DFT results

## Rh₃Zn₂Al in Cmmm, neutral Zn monovacancy (site 3 of 3), 36-site supercell, all Δμ = 0 relative to the elemental phases
r2SCAN+SOC results
remark: doubtful: it includes the strain energy of another functional's geometry
E_form: 2.89 eV

## AgAl₄ in I4/mmm, Pd dopant on an Ag site, 1 out of 5
WC results
remark: doubtful: it includes the strain energy of another functional's geometry
ΔE_sub: -1.50 eV

## Ru₂Ni₃Al₅ in Cmmm
DFT-HSE06 results
density of states within about 0.4 eV of the Fermi energy: 0.311 states/eV per atom

## SrLa₄Se₅(110) slab in I4/mmm, 9.1-Å-thick slab
HSEsol results
remark: doubtful: it includes the strain energy of another functional's geometry
surface energy σ: 0.55 J/m^2

## YSc5P6 in C2/m
PET-MAD-S 1.6 (machine-learned potential) results
formation energy from the elements: -1.72 eV per atom

## Sc₅Bi₄Se(100) slab in I4/mmm, 8.3-Å-thick slab
MACE-MPA-0 (machine-learned potential) results
surface energy σ: 0.76 J/m^2

## Ti3VCo4 in P4/mmm
PET-OMat-S (machine-learned potential) results
V/N: 13.0 Å³ per atom

## MnPS3 in C2/m
DFT-r2SCAN results
largest atomic spin magnetic moment: 4.378 Bohr magnetons
measured: ordered moment 4.43 μB (for Mn, by neutron diffraction)